Calculated properties

* 2H-molybdenum(IV) selenide: optB86b-vdW, Reuss's bound, as under hydrostatic pressure compression modulus 38 GPa; vs lab value: bulk modulus 45.7 GPa
* Bi2Ga4O9 (space group Pbam): DFT (PBEsol) compression modulus 94 GPa; vs lab value: bulk modulus 102 GPa (synchrotron powder XRD in diamond anvil cell)
* CdSiP2 (space group I-42d): rVV10 compression modulus 74 GPa; vs lab value: bulk modulus 97 GPa (chalcopyrite)
* palmierite-type tristrontium phosphate: r2SCAN meta-GGA compression modulus 96 GPa; vs lab value: bulk modulus 89.5 GPa (powder, room-temperature synchrotron XRD in multianvil press to 20 GPa)
* marcasite-type iron diselenide (space group Pnnm): PBEsol, Reuss's bound at 300 K, on the crystal relaxed again in that compression modulus 133 GPa; vs lab value: bulk modulus 121.6 GPa (marcasite type (ferroselite), single crystal, 298 K, second-order Birch-Murnaghan fit to 46 GPa, X-ray diffraction under pressure)
* zircon-type holmium(III) phosphate: AM05, Reuss's bound, as under hydrostatic pressure compression modulus 142 GPa; vs lab value: bulk modulus 152 GPa (zircon, single crystal, 300 K, high-pressure single-crystal XRD)
* α-niobium(IV) oxide (space group I41/a): B3LYP compression modulus 226 GPa; vs lab value: bulk modulus 235 GPa
* YAG (yttrium aluminium garnet) (space group Ia-3d): PBEsol, Reuss's bound at 300 K, on the crystal relaxed again in that compression modulus 173 GPa; vs lab value: bulk modulus 186 GPa (garnet)
* Ni31Si12 (space group P321): RPBE compression modulus 185 GPa
* neighborite (sodium magnesium trifluoride): AM05 compression modulus 68 GPa; vs lab value: bulk modulus 75.7 GPa (orthorhombic perovskite, 298 K, adiabatic, isotropic average)
* naquite (iron monosilicide): PBE0 compression modulus 157 GPa; vs lab value: bulk modulus 172 GPa (B20, powder, X-ray diffraction in multianvil apparatus)
* hcp elemental magnesium (space group P63/mmc): AM05 compression modulus 38 GPa; vs lab value: bulk modulus 36.9 GPa (hexagonal, single crystal, 0 K, Reuss value from single-crystal elastic constants)
* muriate of potash: BLYP compression modulus 15 GPa; vs lab value: bulk modulus 17.35 GPa (295 K, isothermal)
* AlB2-type titanium diboride: revPBE compression modulus 245 GPa; vs lab value: bulk modulus 252 GPa (hexagonal, from single-crystal elastic constants)
* hcp holmium: PBEsol, Reuss's bound at 300 K, on the crystal relaxed again in that compression modulus 43 GPa; vs lab value: bulk modulus 40.4 GPa (298 K)
* Cs2W3O9(TeO3) (space group P63): r2SCAN meta-GGA compression modulus 58 GPa
* colquiriite lithium calcium aluminium fluoride: r2SCAN+rVV10 compression modulus 78 GPa
* chalcopyrite ZnSiP2 (space group I-42d): vdW-DF2 compression modulus 70 GPa; vs lab value: bulk modulus 97.5 GPa (powder)
* monticellite (CaMgSiO4) (space group Pnma): AM05 compression modulus 103 GPa; vs lab value: bulk modulus 113 GPa (monticellite, 300 K)
* L12 ScAl3 (space group Pm-3m): r2SCAN+D3 compression modulus 98 GPa; vs lab value: bulk modulus 99 GPa (L1_2, 298 K)
* reedmergnerite (NaSi3BO8): vdW-DF-cx compression modulus 70 GPa; vs lab value: bulk modulus 69.8 GPa (triclinic feldspar, B ordered in T1o, single crystal, 300 K, high-pressure single-crystal X-ray diffraction)
* dinickel orthosilicate (space group Fd-3m): HSEsol compression modulus 241 GPa; vs lab value: bulk modulus 227 GPa (spinel, single crystal, static compression XRD)
* PGO (space group P3): B3LYP compression modulus 28 GPa; vs lab value: bulk modulus 39.44 GPa (trigonal, single crystal, 298 K, Hill average of single-crystal constants, adiabatic, resonance)
* beta-dimagnesium silicide: HSEsol compression modulus 59 GPa; vs lab value: bulk modulus 57 GPa
* hcp elemental cadmium (space group P63/mmc): PBE+D3 compression modulus 54 GPa; vs lab value: bulk modulus 46.7 GPa (298 K, isothermal)
* GdAlO3 perovskite (space group Pnma): DFT (PBE) compression modulus 183 GPa; vs lab value: bulk modulus 191 GPa (orthorhombic perovskite, single crystal, single-crystal XRD)
* huntite-type gadolinium ferroborate: r2SCAN+rVV10, Reuss's bound, as under hydrostatic pressure compression modulus 175 GPa
* inverse spinel magnesium ferrite (space group Imma): HSE06 hybrid DFT compression modulus 186 GPa; vs lab value: MgFe2O4 (spinel, Fd-3m): bulk modulus 170.5 GPa (300 K, powder XRD equation of state)
* dwornikite (NiSO4·H2O): optB86b-vdW, Reuss's bound, as under hydrostatic pressure compression modulus 66 GPa; vs lab value: bulk modulus 60 GPa (monoclinic kieserite type (alpha), high-pressure crystallography)
* hafnium germanate (space group I41/a): vdW-DF-cx compression modulus 235 GPa; vs lab value: bulk modulus 242 GPa (high-pressure angle-dispersive powder X-ray diffraction)
* cubic caesium lead chloride (space group Pm-3m), based on the r²SCAN-rVV10 crystal structure: RPA compression modulus 26 GPa; vs lab value: bulk modulus 20.5 GPa (cubic perovskite, single crystal, 323 K, adiabatic, Hill average from single-crystal elastic constants, ultrasonic pulse)
* tetragonal CsPb2Br5 (space group I4/mcm): PBE0, Reuss's bound, as under hydrostatic pressure compression modulus 10 GPa; vs lab value: bulk modulus 11.5 GPa (tetragonal layered, high-pressure diffraction)